Simulation summary

According to DFT (r2SCAN), Pt3V [#221] has a volume of 14.8 Å³ per atom. Experiment gives Pt3V (Pm-3m) a volume of 14.49 Å³/atom (diffraction).

At the r2SCAN+rVV10 level, YB3O6 [#2] shows a volume of 9.5 Å³ per atom.